Q: What does DFT-LDA give for Br in I4/mmm (remark: doubtful)?
A: The energy relative to the Cmce structure is 100.5 meV/atom.

Task: estimate the hybrid DFT (HSE06) result for MnFe3Co3 in Fmm2 (+2.4% uniaxial strain along [010]).
Answer: magnetic moment 2.62 μB per atom

Task: estimate the DFT-LDA result for BaSrAgBi in F-43m (remark: without LO-TO splitting).
Answer: highest zone-center phonon 102 cm⁻¹

Task: estimate the DFT-LDA result for MgYPd in P6_3/mmc (remark: doubtful: it includes the strain energy of another functional's geometry).
Answer: energy relative to the P-62m structure 87.33 meV/atom

Q: What does RPA@r²SCAN give for CdCo2AsP in I4mm (remark: doubtful: it includes the strain energy of another functional's geometry)?
A: The formation energy is -0.12 eV per atom.

Task: estimate the TM result for Mg2Cd5ZnO8 in P4mm.
Answer: density of states within about 0.4 eV of the Fermi level 0.186 states/eV per atom

Q: What does DFT (r2SCAN) give for Nb2NiPt in Pmm2 (at 2 GPa)?
A: The density of states within about 0.2 eV of the Fermi level is 0.965 states/eV per atom and the mean Fermi velocity is 3.369 10⁵ m/s.

Q: What does DFT (PBEsol) give for Cd3HgS2Te2 in R3m?
A: The formation energy is -0.39 eV per atom.

Task: estimate the rVV10 result for C6H4Br2O2Se in Pc.
Answer: volume 13.6 Å³ per atom
As measured, it has a volume of 13.96 Å³/atom (120 K, diffraction).

Task: estimate the HSE06+D3(BJ) result for AsS in P6_3/mmc (remark: doubtful: it includes the strain energy of another functional's geometry).
Answer: formation energy 0.32 eV per atom
As measured, AsS (realgar (β)) has a formation enthalpy of -33.6 kJ/mol (298 K).

Task: estimate the GAM result for Pt2CuAl4 in R-3m.
Answer: density of states within about 0.2 eV of the Fermi level 0.313 states/eV per atom

Q: What does DFT-LDA give for MgCd3SeTe3 in R3m?
A: The formation energy is -0.50 eV per atom.

Q: What does r²SCAN+D3(BJ) give for In5Ga3Te4Se4 in P3m1 (at 2 GPa)?
A: The volume is 28.8 Å³ per atom.

Q: What does PBEsol+D3(BJ) give for Au6CdAs in Pmm2 (remark: doubtful: it includes the strain energy of another functional's geometry)?
A: The formation energy is -0.02 eV per atom.

Task: estimate the PET-OMAD-S (machine-learned potential) result for Ga5InP4Sb2 in P3m1 (remark: without LO-TO splitting).
Answer: highest zone-center phonon 351 cm⁻¹

Q: What does DFT (PBEsol) give for MgCdTe2 in P-4m2?
A: The bulk modulus is 39 GPa.

Task: estimate the DFT-LDA result for MoH3F3 in R3m (at a pressure of 12 GPa).
Answer: calculated band gap 2.45 eV

Task: estimate the MACE-MPA-0 (machine-learned potential) result for Ti2TaAlIr4Pt8 in Fmm2.
Answer: volume 15.1 Å³ per atom

Q: What does DFT-LDA give for K2LaYO4 in P2/m?
A: The hole mass (harmonic mean over directions) is 1.164 m_e and the median energy of the optical transitions is 8.447 eV.

Q: What does hybrid DFT (HSE06) give for Tl6WO12 in R-3 (shear strain of +4.5% between the [11-20] and [0001] directions)?
A: The onset of strong absorption (10 per μm) is 2.965 eV, the reflectance at 589 nm is 21.60 %, the refractive index at 589 nm is 2.730, the extinction coefficient at 589 nm is 0.127, the refractive index at 193 nm is 1.711 and the extinction coefficient at 193 nm is 1.337.

Task: estimate the DFT (PBEsol) result for V5W2 in I4/mmm.
Answer: volume 13.8 Å³ per atom

Q: What does DFT (r2SCAN) give for Mn2Fe3Al4 in P-3m1?
A: The density of states within about 0.2 eV of the Fermi level is 0.468 states/eV per atom, the spin polarisation near the Fermi level is -24.61 % and the largest spin moment on one atom is 3.176 μB.

Task: estimate the MACE-MPA-0 (machine-learned potential) result for Ti2Nb4Mo8AlAg in C2/m (-0.8% uniaxial strain parallel to [100]).
Answer: energy relative to the unstrained cell 0.393 meV/atom and uniaxial stress, positive in tension -0.991 GPa

Q: What does PET-OMAD-S (machine-learned potential) give for RbAlBiH in R3m?
A: The shear modulus (Hill average) is 12.40 GPa, the Young's modulus (Hill average) is 31.50 GPa, the elastic constant C11 is 49.68 GPa, the elastic constant C12 is 22.78 GPa, the elastic constant C13 is 7.44 GPa and the elastic constant C33 is 37.37 GPa.

Q: What does rVV10 give for Ti5SSe9 in P3m1?
A: The bulk modulus is 39 GPa.

Q: What does LDA (VWN) give for MnAs in P63/mmc?
A: The calculated band gap is 0.00 eV.
Measurements on it find a band gap of 0 eV (metallic, no gap).

Q: What does PET-OMat-S (machine-learned potential) give for Y2C3N6 in C2/m (+1.2% equibiaxial strain in (001))?
A: The volume is 13.2 Å³ per atom.

Task: estimate the DFT (PBEsol) result for Sr5Bi2OTe in P4/mmm.
Answer: electron effective mass 0.19 electron masses

Q: What does DFT (r2SCAN) give for Sc2In in I4/mmm?
A: The formation energy is -0.39 eV per atom.

Task: estimate the SevenNet-0 (machine-learned potential) result for a free-standing 2D crystal of PbFI (+2% in-plane uniaxial strain perpendicular to the shortest lattice vector, other dimensions fixed) (remark: without LO-TO splitting).
Answer: highest zone-center phonon 238 cm⁻¹

Q: What does DFT-LDA give for VNbO4 in Cmm2 (spins parallel)?
A: The density of states within about 0.4 eV of the Fermi level is 0.582 states/eV per atom, the spin polarisation near the Fermi level is 62.16 % and the largest spin moment on one atom is 1.268 μB.

Q: What does HSE06+D3 give for C8O4Se2 in Pnnm (at a pressure of 1 GPa)?
A: The calculated smallest direct gap is 2.082 eV.